DFT results

- AgIn<sub>2</sub>AsSe<sub>2</sub> in No. 119: PET-OMAD-S (machine-learned potential) cell volume per atom 27.7 A^3/atom
- Ir-Pb compound IrPb in No. 63: DFT (PBEsol) cell volume per atom 20.6 A^3/atom [measured: IrPb (P63/mmc): volume 19.21 Å³/atom (diffraction)]
- Cd<sub>3</sub>Zn<sub>2</sub>Te<sub>3</sub>Se<sub>2</sub> in No. 8: PET-MAD-S 1.6 (machine-learned potential) cell volume per atom 29.7 A^3/atom
- Ba<sub>3</sub>TaNbCrO<sub>9</sub> in No. 156: SevenNet-0 (machine-learned potential) cell volume per atom 14.3 A^3/atom
- Al<sub>2</sub>InSb<sub>3</sub> (aluminum indium antimonide) in No. 36: PBEsol0 cell volume per atom 30.2 A^3/atom
- HfMoSi (hafnium molybdenum silicide) in No. 189: DFT (PBEsol) cell volume per atom 16.1 A^3/atom
- Hf-Fe-Cu compound Hf<sub>3</sub>Fe<sub>2</sub>Cu in No. 123: r2SCAN meta-GGA cell volume per atom 15.7 A^3/atom
- Cd<sub>2</sub>Ge<sub>2</sub>PBiAs<sub>2</sub> in No. 5: DFT (PBEsol) cell volume per atom 26.2 A^3/atom
- Ti<sub>3</sub>Ir<sub>2</sub>NiIn<sub>2</sub>Al in No. 38: r2SCAN meta-GGA cell volume per atom 15.9 A^3/atom
- Hf-Au compound Hf<sub>2</sub>Au<sub>3</sub> in No. 129: MACE-MPA-0 (machine-learned potential) cell volume per atom 18.9 A^3/atom
- Ta-Nb-Ni-Cu compound Ta<sub>3</sub>NbNi<sub>8</sub>Cu<sub>4</sub> in No. 42: r2SCAN meta-GGA cell volume per atom 12.4 A^3/atom
- Ta3Nb5Si6 in Amm2: DFT (PBEsol) cell volume per atom 15.7 A^3/atom
- ZrTi2TaN in P4/mmm: HSE06 hybrid DFT cell volume per atom 15.5 A^3/atom
- Ta-Ti-Fe compound TaTi<sub>5</sub>Fe<sub>2</sub> in No. 115: EAM (force field) cell volume per atom 16.3 A^3/atom
- La-Ni-Pd-Zn compound La<sub>2</sub>NiPdZn in No. 8: HSE12 cell volume per atom 22.0 A^3/atom
- ordered Mg<sub>0.5</sub>Zn<sub>0.5</sub>Se in No. 65: WC cell volume per atom 26.0 A^3/atom
- In<sub>4</sub>GaP<sub>4</sub>As in No. 44: PET-OMAD-S (machine-learned potential) cell volume per atom 24.8 A^3/atom
- In<sub>2</sub>Ga<sub>4</sub>Te<sub>5</sub>Se in No. 8: r2SCAN+D3(BJ) cell volume per atom 31.4 A^3/atom
- Sc5PBi4 in Immm: DFT (PBEsol) cell volume per atom 24.5 A^3/atom
- Sr-Mg-Ga-Sn compound Sr<sub>4</sub>Mg<sub>4</sub>GaSn<sub>3</sub> in No. 6: DFT-LDA cell volume per atom 27.3 A^3/atom
- Ta-Cu-Pd compound Ta<sub>6</sub>CuPd<sub>3</sub> in No. 38: PET-MAD-S 1.6 (machine-learned potential) cell volume per atom 16.4 A^3/atom
- Ir-Al compound IrAl<sub>3</sub> in No. 194: DFT-LDA cell volume per atom 15.0 A^3/atom
- MnPd4Zn3 in Pmmm: r2SCAN meta-GGA cell volume per atom 14.2 A^3/atom
- BiSbSe<sub>2</sub>Te in No. 160: r2SCAN+D3(BJ) cell volume per atom 29.8 A^3/atom